First-principles data

compound, space group, case, measured, method, result
thallium pyrovanadate (Tl4V2O7), "P-3m1, no. 164", -, -, HSE06, calculated smallest direct gap 3.30 eV
MnCrBr4, P21212, -, -, r²SCAN+U+rVV10, calculated smallest direct gap 1.45 eV
GeRuO4, "I41md, no. 109", -, -, HSE06, calculated smallest direct gap 2.17 eV; calculated density 6.67 g/cm^3
Cs4BSe2I3, C2/m, no spin, -, r2SCAN, calculated smallest direct gap 3.99 eV
Li2ZnSiS4, I-4, -, -, HSE06, calculated smallest direct gap 4.53 eV
Tl4SnSe3S, "Cc, no. 9", -, -, HSE06, calculated smallest direct gap 1.92 eV
Ge2SiO6, "P42/mnm, no. 136", -, -, HSE06, calculated smallest direct gap 4.81 eV
scheelite-type potassium pertechnetate, -, spin-unpolarized, -, r2SCAN, calculated smallest direct gap 3.72 eV
BaNiF5, Immm, -, -, r²SCAN+U, calculated smallest direct gap 2.36 eV
double perovskite Sr2MnTeO6, "P21/c, no. 14", -, -, HSE06, calculated smallest direct gap 2.82 eV; calculated density 5.80 g/cm^3; signed distance to the hull of all other phases (positive above) -25 meV/atom
sodium bismuth antimonide (Na2BiSb), "P21/c, no. 14", -, -, HSE06, calculated smallest direct gap 0.79 eV
BaPtTeO6, "P312, no. 149", -, -, HSE06, calculated smallest direct gap 3.96 eV
SrTa2O3(BO3)2, R32, -, -, HSE06, calculated smallest direct gap 5.55 eV
Na2SbAsSe4, "P1, no. 1", -, -, HSE06, calculated smallest direct gap 1.67 eV
manganese technetium fluoride (MnTcF6), "P42nm, no. 102", -, -, HSE06, calculated smallest direct gap 3.88 eV
zinc peroxide (ZnO2), "Pa-3, no. 205", -, -, HSE06, calculated smallest direct gap 4.60 eV
cesium calcium tantalum oxide (Cs2CaTa2O7), "Fmm2, no. 42", -, -, HSE06, calculated smallest direct gap 4.57 eV
manganese ferrite (MnFe2O4), "Imma, no. 74", -, -, PBE+U, calculated smallest direct gap 1.33 eV
YZrN2Cl, "P3m1, no. 156", -, -, PBE, calculated smallest direct gap 2.07 eV
Zn2AuGaTe4, P-42c, -, -, HSE06, calculated smallest direct gap 0.99 eV
Ac2ThO4I2, "I4/mmm, no. 139", -, -, HSE06, calculated smallest direct gap 4.93 eV
vacancy-ordered double perovskite potassium hexabromostannate, "Fm-3m, no. 225", -, -, HSE06, calculated smallest direct gap 2.16 eV
FeRe2O8, C2/m, -, -, HSE06, calculated smallest direct gap 2.71 eV; calculated density 4.75 g/cm^3
chalcopyrite lithium gallium telluride, -, -, band gap 2.41 eV, HSEsol, calculated smallest direct gap 2.64 eV; calculated density 4.74 g/cm^3; signed distance to the hull of all other phases (positive above) -41 meV/atom
LiThRhSn, F-43m, -, -, HSE06, calculated smallest direct gap 1.60 eV
sodium silver oxide (NaAg3O2), "Ibam, no. 72", -, -, HSE06, calculated smallest direct gap 1.79 eV; calculated density 6.43 g/cm^3; signed distance to the hull of all other phases (positive above) -16 meV/atom
barium zinc sulfide (Ba2ZnS3), "Cmc21, no. 36", -, "Ba2ZnS3 (Pnma): band gap 3.18 eV (powder, optical absorption spectrum)", HSE06, calculated smallest direct gap 2.96 eV
potassium calcium hydride (KCaH3), "Pnma, no. 62", -, -, PBE, calculated smallest direct gap 3.34 eV
ordered TlBr0.5Cl0.5, "Fm-3m, no. 225", -, -, HSE06, calculated smallest direct gap 2.64 eV
BaAl2Se2S2, "Fddd, no. 70", -, -, HSE06, calculated smallest direct gap 4.25 eV; calculated density 3.56 g/cm^3; signed distance to the hull of all other phases (positive above) 13 meV/atom
potassium niobium selenide (KNbSe2), "P-6m2, no. 187", -, -, HSE06, calculated smallest direct gap 1.42 eV
lithium hexachloroniobate (LiNbCl6), "R-3, no. 148", -, -, r²SCAN+rVV10, calculated smallest direct gap 2.46 eV